compound & space group & measured & functional & formation energy [eV/atom] \\
\hline
MgI$_{2}$ & #164 & MgI2 (trigonal, P-3m1): formation enthalpy = -364 kJ/mol & r2SCAN+rVV10 & -0.9 \\
SrGeTeO$_{6}$ & #149 & - & r2SCAN meta-GGA & -2.0 \\
SiAs$_{2}$ & #55 & formation enthalpy = -11.1 kJ/mol (298 K, direct synthesis drop calorimetry) & HSE06+D3 & -0.1 \\
ThLa$_{3}$PO$_{5}$ & #156 & - & GGA-PBE & -3.1 \\